Compound & Symmetry & Case & Method & Remark & Result & experiment \\
\hline
3R-tantalum disulfide & - & at 1 GPa & r2SCAN+rVV10 & - & density of states within about 0.2 eV of the Fermi energy 0.738 states/eV per atom; average v$_{F}$ 2.735 10⁵ m/s & - \\
palladium & - & +1% uniaxial strain along [111], other dimensions held & DFT-LDA & - & density of states within about 0.2 eV of the Fermi energy 2.167 states/eV per atom; average v$_{F}$ 2.942 10⁵ m/s & - \\
CaMgFeH$_{6}$ & No. 216 & -1.5% biaxial strain in the (110) plane & DFT-LDA & - & volume 8 Å³ per atom & - \\
CrFeZnTl & No. 99 & - & GGA-PBE & not the ground state & E$_{form}$ 0.5 eV atom⁻¹ & - \\
Mg$_{6}$As$_{3}$Bi & No. 166 & +1.5% biaxial strain in the (0001) plane & GGA-PBE & - & calculated band-gap energy 0.0 eV & - \\
columbite titanium dioxide & - & - & HSEsol & - & calculated direct gap E$_{g}$,dir 4.138 eV & TiO2 (anatase, I41/amd): smallest direct gap 3.5 eV \\
tetragonal BaNi$_{2}$As$_{2}$ & No. 139 & at 8 GPa & MACE-MPA-0 (machine-learned potential) & - & volume 18 Å³ per atom & - \\
In4AlAs3Sb2 & Cm & - & PET-OMat-S (machine-learned potential) & - & volume 31 Å³ per atom & - \\
nickel & - & -1.5% biaxial strain in the (111) plane & GGA-PBEsol & - & volume 10 Å³ per atom & unstrained Ni (Fm-3m): volume 10.94 Å³/atom (diffraction) \\
BiSbSe$_{3}$ & - & two-dimensional structure, -1.2% biaxial strain in its plane & r²SCAN & doubtful & E$_{vac}$ − E$_{VBM}$ 5.9 eV & - \\
TaNbP$_{2}$O$_{10}$ & No. 6 & - & GGA-PBEsol & - & electron band mass 1.51 m_e & - \\
Ti3NbN4 & I4/mmm & +0.5% biaxial strain in the (110) plane & GGA-PBE & - & lattice constant a 4.301 Å; c lattice constant 8.631 Å; theoretical density 6.086 g/cc; mean nearest-neighbour distance 2.138 Å; minimum first-shell distance around Ti 2.118 Å; longest Ti bond length in the first coordination shell 2.158 Å & - \\
Nd2O2Se & P-3m1 & +2% biaxial strain in the (0001) plane, other dimensions held & GGA-PBE & - & mean nearest-neighbour distance 2.476 Å; minimum first-shell distance around O 2.317 Å; longest O bond length in the first coordination shell 2.428 Å & - \\
heazlewoodite (nickel subsulfide) & - & -1.5% biaxial strain in the (0001) plane & MACE-MPA-0 (machine-learned potential) & - & volume 13 Å³ per atom & unstrained Ni3S2 (R32): volume 13.60 Å³/atom (diffraction) \\
silver copper sulfide & No. 63 & - & GGA-PBEsol & doubtful: the gap is so narrow that the bands may be crossed or inverted & calculated direct gap E$_{g}$,dir 0.369 eV & AgCuS (room-temperature orthorhombic (beta), Cmc21): band gap 1.25 eV (powder, 300 K, diffuse reflectance) \\
Ba2ZrRuO6 & Cmmm & on the lattice of Ba2TiRuO6 & r²SCAN & - & density of states within about 0.2 eV of the Fermi energy 0.168 states/eV per atom; spin polarization around the Fermi energy -87.12 % & - \\